{"compound": "Rb₂PtSe₂", "space_group": "Immm", "system": "biaxial ε∥ = +2.4%, (100) plane", "method": "DFT-HSE06", "volume [Å³/atom]": 31.0}
{"compound": "WP", "space_group": "I41md", "expt.": "WP (Pnma): band gap = 0 eV (a metal, no gap)", "method": "DFT (LDA)", "theoretical band gap [eV]": 0.00}
{"compound": "YTlSe₂", "space_group": "P6₃/mmc", "system": "biaxial ε∥ = +2%, (0001) plane", "method": "DFT-PBEsol", "remark": "without LO-TO splitting", "highest zone-center phonon [cm-1]": 215}
{"compound": "MgMoRuIr", "space_group": "F-43m", "system": "in the unit cell of MgTaRuIr", "method": "DFT-r2SCAN", "density of states within about 0.2 eV of the Fermi level [states/eV per atom]": 0.948, "mean Fermi velocity [10⁵ m/s]": 2.199, "spin polarisation near the Fermi level [%]": 68.44, "largest spin moment on one atom [μB]": 0.377}
{"compound": "In₄N₃As", "space_group": "P3m1", "system": "-2.4% [0001] uniaxial strain", "method": "DFT-PBEsol", "remark": "doubtful: the k-mesh, or the interpolation on it, may be too coarse; without LO-TO splitting", "highest zone-center phonon [cm-1]": 536}
{"compound": "tetragonal lead(II) titanate", "space_group": "P4mm", "system": "biaxial ε∥ = +2%, (110) plane", "expt.": "unstrained PbTiO3 (tetragonal perovskite, P4mm): highest zone-centre phonon = 626.8 cm⁻¹ (ceramic, 300 K, unpolarised Raman)", "method": "DFT-r2SCAN", "remark": "without LO-TO splitting", "highest zone-center phonon [cm-1]": 759}
{"compound": "TiNb₂Mo", "space_group": "Fm-3m", "method": "PET-OMAD-S (machine-learned potential)", "remark": "without LO-TO splitting", "highest zone-center phonon [cm-1]": 252}
{"compound": "Ca₂Zn₃STe₄", "space_group": "R3m", "method": "DFT-PBEsol", "theoretical smallest direct gap [eV]": 1.155}